* Al1 Cu2 Ga1 O4 in P$\bar{3}$m1, +1.2% equibiaxial strain in (10$\bar{1}$0): MACE-MPA-0 (machine-learned potential) (remark: without LO-TO splitting) highest phonon wavenumber at q = 0 (without LO–TO splitting) 697 cm⁻¹
* Li2CuBi in Fm-3m: PET-MAD-S 1.6 (machine-learned potential) (remark: without LO-TO splitting) highest phonon wavenumber at q = 0 (without LO–TO splitting) 332 cm⁻¹
* Hf1 O4 Zr1 in P2$_1$/c, -1.5% [001] uniaxial strain: MACE-MPA-0+D3(BJ) (machine-learned potential) (remark: without LO-TO splitting) highest phonon wavenumber at q = 0 (without LO–TO splitting) 758 cm⁻¹
* fluorite-type NiSi$_2$: DFT-r2SCAN (remark: without LO-TO splitting) highest phonon wavenumber at q = 0 (without LO–TO splitting) 334 cm⁻¹
* Na2 Nb1 O6 Ta1 in Pmm2: MACE-MPA-0 (machine-learned potential) (remark: without LO-TO splitting) highest phonon wavenumber at q = 0 (without LO–TO splitting) 879 cm⁻¹
* Cd1 O4 Zn3 in P3m1: PET-OMAD-S+D3(BJ) (machine-learned potential) (remark: without LO-TO splitting) highest phonon wavenumber at q = 0 (without LO–TO splitting) 584 cm⁻¹
* Ge2 S3 Sn2 Te1 in Pmmm: PET-OMat-S (machine-learned potential) (remark: without LO-TO splitting) highest phonon wavenumber at q = 0 (without LO–TO splitting) 217 cm⁻¹
* CaNbO3 in Pm-3m, at 20 GPa: DFT-r2SCAN (remark: without LO-TO splitting) highest phonon wavenumber at q = 0 (without LO–TO splitting) 794 cm⁻¹
* anatase TiO$_2$, +1% [001] uniaxial strain: PET-OMAD-S (machine-learned potential) (remark: without LO-TO splitting) highest phonon wavenumber at q = 0 (without LO–TO splitting) 618 cm⁻¹; vs experimental value: unstrained TiO2 (anatase, I41/amd): highest zone-centre phonon 639 cm⁻¹ (powder, Raman)
* Mg1 Te3 Zn2 in Cm: DFT-PBEsol (remark: without LO-TO splitting) highest phonon wavenumber at q = 0 (without LO–TO splitting) 285 cm⁻¹
* Hg2 La1 in P6/mmm, at the lattice parameters of LaGa$_2$: DFT-PBEsol (remark: doubtful; without LO-TO splitting) highest phonon wavenumber at q = 0 (without LO–TO splitting) 252 cm⁻¹
* calcite-type CoCO$_3$, +3% [0001] uniaxial strain: CHGNet 0.3.0 (machine-learned potential) (remark: without LO-TO splitting) highest phonon wavenumber at q = 0 (without LO–TO splitting) 1103 cm⁻¹
* L12 Ni$_3$Ge in Pm$\bar{3}$m, pressure: 4 GPa: AM05 (remark: without LO-TO splitting) highest phonon wavenumber at q = 0 (without LO–TO splitting) 344 cm⁻¹
* Cd1 K2 Se4 Si1 in I$\bar{4}$, +1% [110] uniaxial strain: DFT-PBE (remark: without LO-TO splitting) highest phonon wavenumber at q = 0 (without LO–TO splitting) 394 cm⁻¹
* S1 Se3 Zr2 in P3m1: GFN1-xTB (tight binding) (remark: doubtful: it relaxed to a cell whose proportions differ from the given one's by over 8%; without LO-TO splitting) highest phonon wavenumber at q = 0 (without LO–TO splitting) 283 cm⁻¹
* wurtzite InSb: PET-OMat-S (machine-learned potential) (remark: without LO-TO splitting) highest phonon wavenumber at q = 0 (without LO–TO splitting) 163 cm⁻¹; vs experimental value: InSb (F-43m): highest zone-centre phonon 184.8 cm⁻¹
* SnWO5 in Amm2: PET-OMat-S (machine-learned potential) (remark: without LO-TO splitting) highest phonon wavenumber at q = 0 (without LO–TO splitting) 862 cm⁻¹
* wurtzite InP in P63mc: DFT-PBE (remark: without LO-TO splitting) highest phonon wavenumber at q = 0 (without LO–TO splitting) 314 cm⁻¹; vs experimental value: InP (zinc blende, F-43m): highest zone-centre phonon 302 cm⁻¹ (confocal micro-Raman)
* Ga1 N2 Si1 in P6$_3$/mmc: PET-OMat-S (machine-learned potential) (remark: without LO-TO splitting) highest phonon wavenumber at q = 0 (without LO–TO splitting) 1073 cm⁻¹
* cubic perovskite LaAlO$_3$, at the lattice parameters of YAlO$_3$: DFT-PBE (remark: without LO-TO splitting) highest phonon wavenumber at q = 0 (without LO–TO splitting) 748 cm⁻¹
* WCr7 in P2/m: PET-OMat-S (machine-learned potential) (remark: without LO-TO splitting) highest phonon wavenumber at q = 0 (without LO–TO splitting) 330 cm⁻¹
* Ge9 Si1 in Imm2: PET-OMat-S (machine-learned potential) (remark: without LO-TO splitting) highest phonon wavenumber at q = 0 (without LO–TO splitting) 371 cm⁻¹
* O3 Sn2 Zn1 in P4/nmm: MACE-MPA-0+D3(BJ) (machine-learned potential) (remark: without LO-TO splitting) highest phonon wavenumber at q = 0 (without LO–TO splitting) 522 cm⁻¹
* RbNiP3O9 in R3: MACE-MPA-0 (machine-learned potential) (remark: without LO-TO splitting) highest phonon wavenumber at q = 0 (without LO–TO splitting) 1173 cm⁻¹
* perovskite KNiF$_3$ in Pm$\bar{3}$m, +1.6% equibiaxial strain in (001): DFT-r2SCAN (remark: doubtful; without LO-TO splitting) highest phonon wavenumber at q = 0 (without LO–TO splitting) 500 cm⁻¹; vs experimental value: unstrained KNiF3 (Pm-3m): highest zone-centre phonon 447.5 cm⁻¹ (infrared reflectivity fit)
* Co6 Mo1 Ti1 in P$\bar{6}$m2: MACE-MPA-0 (machine-learned potential) (remark: without LO-TO splitting) highest phonon wavenumber at q = 0 (without LO–TO splitting) 248 cm⁻¹
* C1 Nb2 in P$\bar{3}$m1, -0.5% equibiaxial strain in (0001): DFT-PBE (remark: without LO-TO splitting) highest phonon wavenumber at q = 0 (without LO–TO splitting) 612 cm⁻¹
* Mo1 O6 W1 in Amm2: DFT-PBE (remark: without LO-TO splitting) highest phonon wavenumber at q = 0 (without LO–TO splitting) 944 cm⁻¹
* Ba1 P2 Pb2 in P$\bar{3}$m1: DFT-PBEsol (remark: without LO-TO splitting) highest phonon wavenumber at q = 0 (without LO–TO splitting) 271 cm⁻¹
* As1 Li6 N1 in P$\bar{6}$m2: PET-OMat-S (machine-learned potential) (remark: without LO-TO splitting) highest phonon wavenumber at q = 0 (without LO–TO splitting) 587 cm⁻¹
* Ba1 O3 Ti1 in Pm$\bar{3}$m, at the lattice parameters of PbTiO$_3$: DFT (LDA) (remark: without LO-TO splitting) highest phonon wavenumber at q = 0 (without LO–TO splitting) 515 cm⁻¹; vs experimental value: unstrained Ba1 O3 Ti1 (tetragonal perovskite, P4mm): highest zone-centre phonon 520 cm⁻¹ (powder, 300 K, Raman spectroscopy)
* w-BN in P6$_3$mc, -2.25% biaxial strain in (0001), no Poisson relaxation: GFN1-xTB (tight binding) (remark: without LO-TO splitting) highest phonon wavenumber at q = 0 (without LO–TO splitting) 1092 cm⁻¹; vs experimental value: unstrained BN (hexagonal, P63/mmc): highest zone-centre phonon 1370 cm⁻¹ (Lorentz oscillator parameters from literature infrared data)